First-principles data

We ran HISS on Pd2Te3 (space group R-3c) and found that its theoretical band gap E<sub>g</sub> is 0.0 eV.
We ran DFT-HSE06 on a Te dopant on a P site (TeP) (4-fold site) in RbZn<sub>4</sub>P<sub>3</sub> (space group No. 166) (substituted fraction x = 1/12) and found that its substitution energy E<sub>sub</sub> is 0.3 eV.
When the (110) surface of Y2ZnAl (space group Fm-3m) (12.6 Å film) is calculated with HISS (remark: doubtful: it includes the strain energy of another functional's geometry), the γ<sub>surf</sub> is 1.3 J/m^2.
We ran DFT-PBEsol on the (110) surface of MgTiAuAg (space group F-43m) (6.8 Å film) and found that its N(E) within ~0.2 eV of E<sub>F</sub> is 1.055 states/eV per atom.
When the (010) CsAsH surface (space group No. 12) (11.3 Å thin film) is calculated with DFT (LDA), the ionization energy is 2.2 eV.
Experiment gives bulk PbSe0.5Te0.5 (alloy, Fm-3m) a band gap of 0.3 eV (300 K, optical gap). We ran DFT-HSE06 on the (100) ordered PbSe<sub>0.5</sub>Te<sub>0.5</sub> surface (space group No. 59) (13.3 Å thin film) and found that its theoretical smallest direct gap is 1.132 eV.
When TaVCo<sub>10</sub>Cu<sub>4</sub> (space group No. 65) is calculated with BEEF-vdW (remark: doubtful), the N(E) within ~0.4 eV of E<sub>F</sub> is 1.210 states/eV per atom, the DOS spin polarization near E<sub>F</sub> is -55.35 % and the highest spin moment of any atom is 1.323 Bohr magnetons.
When a Ta dopant on a Hg site (TaHg) in tiemannite (mercury selenide) (substituted fraction x = 1/16) is calculated with DFT-PBEsol (remark: doubtful: the moment doesn't fit the electron count, so bands are partly filled on this k-mesh), the net spin magnetization integrated over the cell is 0.739 Bohr magnetons and the highest spin moment of any atom is 0.256 Bohr magnetons.
When a (110) film of FeP4 (about 9 Å thick) is calculated with DFT-r2SCAN, the electron affinity χ is 4.7 eV.
We ran DFT-r2SCAN on the (100) surface of NaAlSe2 (space group I4/mcm) (15.1 Å film) and found that its electron affinity χ is 3.4 eV.
When a neutral Ti-on-Ru antisite (TiRu) (next to 1 Ga, 6 Ru and 7 Ti) in Ti<sub>2</sub>Ru<sub>3</sub>Ga (space group No. 164) (36-atom supercell, elemental reference states) is calculated with DFT-HSE06 (remark: doubtful: it includes the strain energy of another functional's geometry), the defect formation energy is 1.4 eV.
When Au substituting for Zn in Cd3ZnO4 (space group Pmn21) (1 in 4) is calculated with DFT-PBEsol, the substitution energy E<sub>sub</sub> is 4.3 eV.
When a P dopant on a N site (P<sub>N</sub>) (site 3 of 4) in V<sub>2</sub>W<sub>3</sub>CN<sub>4</sub> (space group No. 38) (substituted fraction x = 1/20) is calculated with r2SCAN+SOC, the N(E) within ~0.4 eV of E<sub>F</sub> is 0.370 states/eV per atom.
When the (110) surface of HfTi2AlN (space group Cmcm) (11.9 Å film) is calculated with DFT-r2SCAN, the theoretical band gap E<sub>g</sub> is 0.0 eV.
We ran DFT-HSE06 on Fe<sub>4</sub>Pd<sub>2</sub>Pt<sub>3</sub> (space group No. 42) (remark: doubtful: it includes the strain energy of another functional's geometry) and found that its E<sub>f</sub> is -0.4 eV atom⁻¹.
When a Zn dopant on a Ni site (ZnNi) in YNiIn<sub>2</sub> (space group No. 63) (substituted fraction x = 1/8) is calculated with SevenNet-l3i5 (machine-learned potential), the substitution energy E<sub>sub</sub> is 0.3 eV.
We ran DFT-r2SCAN on a Sb dopant on a Ge site (SbGe) in Hf<sub>4</sub>GeC<sub>2</sub>Bi (space group No. 187) (substituted fraction x = 1/4) and found that its N(E) within ~0.4 eV of E<sub>F</sub> is 0.406 states/eV per atom.
When NiAs-type SnCu (space group No. 194) is calculated with r2SCAN+SOC, the N(E) within ~0.4 eV of E<sub>F</sub> is 0.287 states/eV per atom.
When the (110) Zr<sub>6</sub>N<sub>5</sub> surface (space group No. 12) (9.3 Å thin film) is calculated with DFT-r2SCAN, the N(E) within ~0.2 eV of E<sub>F</sub> is 0.450 states/eV per atom.
We ran SG4 on YScAg<sub>4</sub> (space group No. 65) and found that its N(E) within ~0.4 eV of E<sub>F</sub> is 0.428 states/eV per atom.
We ran DFT-HSE06 on a neutral Sn monovacancy (VSn) in ordered Sn<sub>0.125</sub>Ge<sub>0.875</sub> (space group No. 44) (32-atom host supercell, Ge-rich regime) (remark: doubtful: it includes the strain energy of another functional's geometry) and found that its defect formation energy is 3.0 eV.
When a neutral Ti monovacancy (VTi) in TiRhPdCu (space group No. 47) (32-atom supercell, elemental reference states) is calculated with SOGGA11 (remark: doubtful: it includes the strain energy of another functional's geometry), the defect formation energy is 2.6 eV.
When a neutral Ge-on-Mg antisite in MgY2GeO6 (space group R-3) (40-atom cell, from the pure elements) is calculated with DFT-r2SCAN, the defect formation energy is 6.0 eV.
When a neutral As vacancy (site 1 of 3) in Ga3PAs2 (space group C222) (24-atom cell, from the pure elements) is calculated with DFT-PBEsol, the defect formation energy is 3.0 eV.
We ran r2SCAN+SOC on an Y dopant on a Mo site (YMo) in molybdenum phosphide (MoP) (space group No. 156) (substituted fraction x = 1/18) and found that its N(E) within ~0.4 eV of E<sub>F</sub> is 0.405 states/eV per atom.
When Zr<sub>4</sub>CoNi<sub>3</sub>Si<sub>4</sub> (space group No. 6) is calculated with MS-PBEl, the N(E) within ~0.4 eV of E<sub>F</sub> is 0.567 states/eV per atom.
When LiAgCu<sub>16</sub> (space group No. 12) is calculated with DFT-r2SCAN, the N(E) within ~0.4 eV of E<sub>F</sub> is 0.286 states/eV per atom and the ΔE<sub>mix</sub> vs. I4/mmm LiCu<sub>8</sub> and I4/mmm AgCu<sub>8</sub> is 2.476 meV atom⁻¹.
We ran DFT (LDA) on a sheet of Li2HfCl6 (space group R-3) (1 layer) and found that its electron affinity χ is 4.5 eV.
When a Mn dopant on a Ti site (MnTi) in TiGaAl (space group No. 141) (substituted fraction x = 1/8) is calculated with PET-OMat-S (machine-learned potential), the substitution energy E<sub>sub</sub> is 1.2 eV.
When Ag substituting for Ru in YRu2Ga2C (space group P4/mmm) (1 in 8) is calculated with DFT-r2SCAN, the N(E) within ~0.4 eV of E<sub>F</sub> is 0.439 states/eV per atom.
When a S dopant on an O site (SO) (site 3 of 4) in ordered CuIn<sub>0.75</sub>Ga<sub>0.25</sub>O<sub>2</sub> (space group No. 10) (substituted fraction x = 1/16) is calculated with DFT-HSE06, the theoretical largest E<sub>g</sub> near the Fermi energy is 1.777 eV and the theoretical energy of the lowest unoccupied state relative to the highest occupied state is 1.777 eV.
We ran DFT-r2SCAN on the (110) V<sub>5</sub>MoFe<sub>4</sub> surface (space group No. 123) (4.1 Å thin film) (remark: doubtful) and found that its N(E) within ~0.2 eV of E<sub>F</sub> is 0.850 states/eV per atom, its DOS spin polarization near E<sub>F</sub> is 18.06 % and its highest spin moment of any atom is 2.658 Bohr magnetons.